First-principles data

At the DFT-PBEsol level, Cu3TaTe4 (P-43m) shows a Poisson's ratio (Hill average) of 0.231, a longitudinal speed of sound in a polycrystal of 3.058 km/s, a transverse speed of sound in a polycrystal of 1.809 km/s and an elastic Debye temperature of 203.5 K.
At the DFT-PBEsol level, A15 AuTa3 shows a Poisson's ratio (Hill average) of 0.347, a longitudinal speed of sound in a polycrystal of 4.260 km/s, a transverse speed of sound in a polycrystal of 2.064 km/s and an elastic Debye temperature of 266.8 K.
According to DFT-PBEsol, rock-salt MgSe (Fm-3m) has a Poisson's ratio (Hill average) of 0.223, a longitudinal speed of sound in a polycrystal of 5.426 km/s, a transverse speed of sound in a polycrystal of 3.240 km/s and an elastic Debye temperature of 392.0 K.
At the DFT-PBEsol level, magnesium oxide shows a Poisson's ratio (Hill average) of 0.186, a longitudinal speed of sound in a polycrystal of 9.527 km/s, a transverse speed of sound in a polycrystal of 5.915 km/s and an elastic Debye temperature of 920.8 K. Experiment gives it a Poisson's ratio of 0.18 (295 K, Voigt-Reuss-Hill average of measured elastic constants), a longitudinal speed of sound of 9.68 km/s (periclase, 298 K, isotropic average from elastic moduli), a transverse speed of sound of 6.05 km/s (periclase, 298 K, isotropic aggregate (VRH)) and a Debye temperature of 946 K (limit as T approaches 0 K).
According to DFT-PBEsol, GaLiGe (F-43m) has a Poisson's ratio (Hill average) of 0.180, a longitudinal speed of sound in a polycrystal of 4.927 km/s, a transverse speed of sound in a polycrystal of 3.077 km/s and an elastic Debye temperature of 389.2 K.
According to DFT (LDA), α-CsCl (Pm-3m) (at 6 GPa) has a Poisson's ratio (Hill average) of 0.292, a longitudinal speed of sound in a polycrystal of 4.058 km/s, a transverse speed of sound in a polycrystal of 2.198 km/s and an elastic Debye temperature of 244.8 K. In experiments on CsCl (CsCl type, Pm-3m) at ambient pressure, the longitudinal speed of sound is 2.809 km/s (298 K, Hill average from single-crystal constants, ultrasonic pulse) and the transverse speed of sound is 1.594 km/s (286 K, Hill average from single-crystal constants, ultrasonic pulse). In experiments on CsCl (Pm-3m) at ambient pressure, the Poisson's ratio is 0.264 (isotropic value compiled from measured elastic data) and the Debye temperature is 180 K (calorimetric, approximate high-temperature limit).
According to DFT-PBEsol, sodium chloride has a Poisson's ratio (Hill average) of 0.254, a longitudinal speed of sound in a polycrystal of 4.584 km/s, a transverse speed of sound in a polycrystal of 2.632 km/s and an elastic Debye temperature of 310.6 K. Measurements on it find a Poisson's ratio of 0.256 (rock salt, 300 K, Hill average from single-crystal constants, ultrasonic pulse), a longitudinal speed of sound of 4.57 km/s (halite, polycrystal, pore-free evaporite rock, mean value), a transverse speed of sound of 2.591 km/s (NaCl structure, polycrystal, derived from elastic constants and density, VRH average) and a Debye temperature of 306 K (from elastic constants, from Voigt-Reuss-Hill speeds of measured elastic constants).
According to DFT (LDA), HgF2 (Fm-3m) has a Poisson's ratio (Hill average) of 0.425, a longitudinal speed of sound in a polycrystal of 3.861 km/s, a transverse speed of sound in a polycrystal of 1.395 km/s and an elastic Debye temperature of 197.8 K.
At the DFT-PBEsol level, zinc-blende CdS (F-43m) (-1.5% biaxial strain in the (111) plane) shows a Poisson's ratio (Hill average) of 0.382, a longitudinal speed of sound in a polycrystal of 4.236 km/s, a transverse speed of sound in a polycrystal of 1.849 km/s and an elastic Debye temperature of 214.2 K. Experimentally, unstrained CdS (P63mc) has a Poisson's ratio of 0.364 (isotropic average of measured elastic constants) and a Debye temperature of 215 K (from elastic constants, low-temperature limit, T = 0). Experimentally, unstrained CdS (hexagonal, point group 6mm, P63mc) has a transverse speed of sound of 1800 m/s (single crystal, shear mode). Experimentally, unstrained CdS (wurtzite, P63mc) has a longitudinal speed of sound of 4.24 km/s.
At the PET-OMAD-S (machine-learned potential) level, zinc blende cadmium selenide shows a Poisson's ratio (Hill average) of 0.369, a longitudinal speed of sound in a polycrystal of 3.544 km/s, a transverse speed of sound in a polycrystal of 1.617 km/s and an elastic Debye temperature of 178.3 K. As measured, CdSe (P63mc) has a Poisson's ratio of 0.37, a longitudinal speed of sound of 3.86 km/s (300 K), a transverse speed of sound of 1.54 km/s (single crystal, 300 K, piezoelectrically active shear mode) and a Debye temperature of 182 K.
At the DFT-PBEsol level, NaK (Pm-3m) (remark: doubtful) shows a Poisson's ratio (Hill average) of 0.313.
According to DFT-PBEsol, rock salt strontium selenide (under uniaxial strain of +1.5% in the [001] direction) has a Poisson's ratio (Hill average) of 0.230, a longitudinal speed of sound in a polycrystal of 4.205 km/s, a transverse speed of sound in a polycrystal of 2.491 km/s and an elastic Debye temperature of 264.2 K.
According to DFT-PBE, antifluorite lithium sulfide (Fm-3m) has a Poisson's ratio (Hill average) of 0.183, a longitudinal speed of sound in a polycrystal of 7.194 km/s, a transverse speed of sound in a polycrystal of 4.483 km/s and an elastic Debye temperature of 589.5 K.
According to DFT-PBEsol, hexagonal titanium diboride has a Poisson's ratio (Hill average) of 0.122, a longitudinal speed of sound in a polycrystal of 11.66 km/s, a transverse speed of sound in a polycrystal of 7.656 km/s and an elastic Debye temperature of 1230 K. Measurements on it find a Poisson's ratio of 0.11 (AlB2 type), a longitudinal speed of sound of 11.3 km/s (ceramic, average over several tests, plate impact tests), a transverse speed of sound of 7000 m/s (ceramic) and a Debye temperature of 820 K (calorimetric, low-temperature heat capacity).
According to DFT-PBEsol, half-Heusler titanium cobalt antimonide has a Poisson's ratio (Hill average) of 0.278, a longitudinal speed of sound in a polycrystal of 5.871 km/s, a transverse speed of sound in a polycrystal of 3.257 km/s and an elastic Debye temperature of 425.1 K. Experiment gives it a longitudinal speed of sound of 5.699 km/s, a transverse speed of sound of 3.23 km/s (half-Heusler, ceramic) and a Debye temperature of 416 K (polycrystal, from elastic constants, from speeds of sound).
At the DFT-PBEsol level, rock salt aluminum nitride shows a Poisson's ratio (Hill average) of 0.164, a longitudinal speed of sound in a polycrystal of 11.74 km/s, a transverse speed of sound in a polycrystal of 7.439 km/s and an elastic Debye temperature of 1203 K. Measurements on AlN (P63mc) find a longitudinal speed of sound of 10.4 km/s and a Debye temperature of 988 K (300 K). Measurements on AlN (hexagonal, P63mc) find a Poisson's ratio of 0.25 (ceramic). Measurements on AlN (wurtzite, P63mc) find a transverse speed of sound of 6333 m/s.